Compound, Space group, System, Theory, Remark, Result, observed
TiSiO4, P2, -, SevenNet-l3i5 (machine-learned potential), without LO-TO splitting, ω_max(Γ) 1104 1/cm, -
ZnGeO3, R3c, on the lattice of ZnSnO3, HSE06@PBE, -, computed energy gap 1.79 eV, -
ordered Hf0.25Ti0.75N, Cmmm, under biaxial strain of +1% in the (001) plane, LDA (VWN), -, N(E) within ~0.2 eV of EF 0.432 states/eV per atom, -
BaSnF6, R-3, -, GW (G₀W₀@PBE), -, computed smallest direct gap 9.704 eV, -
ordered AlSb0.25P0.75, P-43m, -, AM05, -, computed smallest direct gap 0.486 eV, -
GaAl6As6Bi, R3m, -, GFN1-xTB (tight binding), -, cell volume per atom 23.9 Å³ per atom, -
rock-salt ScN, -, -, DFT (LDA), -, cell volume per atom 10.8 Å³ per atom, volume 10.94 Å³/atom (diffraction)
L10 NiZn, -, -, MACE-MPA-0 (machine-learned potential), -, energy relative to the CsCl-type phase -4.11 meV/atom, -